Calculated properties

compound	space group	observed	functional	static permittivity
LiMgBN2	I-4m2	-	r2SCAN	5.3
Zr₃GeO₈	P4̄3m	-	r2SCAN	20.3
BaAlH₅	Pna2₁	-	r2SCAN	15.4
ZnInGaO₄	R3m	-	r2SCAN+rVV10	10.4
K₂O₂	Cmce	-	r2SCAN+rVV10	5.4
tetragonal BaWO₄	-	static permittivity = 8.2 (ceramic, microwave)	r2SCAN	8.7
stibiotantalite (TaSbO₄)	-	-	r2SCAN	67.0
CaSnO₃	Cmcm	CaSnO3 (Pnma): static permittivity = 14 (ceramic)	r2SCAN	12.5
LiTmO₂	P2₁/c	-	r2SCAN	14.7
PdPtGe₂Se₂	P2₁	-	r2SCAN+rVV10	28.7
ZrVO3(PO4)	P213	-	r2SCAN	11.3
ThTi2O6	C2/m	-	r2SCAN+rVV10	29.2
PbO	P4/nmm	static permittivity = 25.9 (tetragonal, 298 K)	r2SCAN	14.5
K2Mo4O13	P6	-	r2SCAN	25.2
LaThTaO₆	P321	-	r2SCAN	23.4
Pb2BrCl3	Pn-3m	-	r2SCAN+rVV10	40.8
Be₂P₂O₇	C2/m	-	r2SCAN+rVV10	4.3
CaPb₂F₆	P6̄2m	-	r2SCAN	62.5
orthorhombic CaZrO₃	Pnma	static permittivity = 30 (orthorhombic perovskite)	r2SCAN	37.5
Li₃Y₂Co₉O₁₈	C2/m	-	r2SCAN	11.9
MgClF	P4/nmm	-	r2SCAN	26.7
Bi2O2(TeO3)	Aem2	static permittivity = 62 (single crystal, along a, 295 K, AC dielectric measurement)	r2SCAN+rVV10	31.3
Ti(SCN)₂Cl₂	P1̄	-	r2SCAN+D4	9.6
SbBO₃	P2₁	-	r2SCAN+rVV10	17.8
K3Ba3AsP2	Imm2	-	r2SCAN+rVV10	9.6
CsGaF₄	P4/mmm	-	r2SCAN	7.8
Ca₄Bi₂O	I4/mmm	-	r2SCAN	33.9
Sn₆SiF₁₆	C2/c	-	r2SCAN+rVV10	16.9
w-BN	P6₃mc	BN (cubic): static permittivity = 7.1 (polycrystal, 298 K, hot-pressed compact of crystallites, infrared reflectivity oscillator analysis)	r2SCAN+D4	6.8
BeBrCl	Pmm2	-	r2SCAN+rVV10	4.9
Pb₂OS	P2₁/m	-	r2SCAN+rVV10	35.8
Cs10Zr5AsF27	Cm	-	r2SCAN	9.7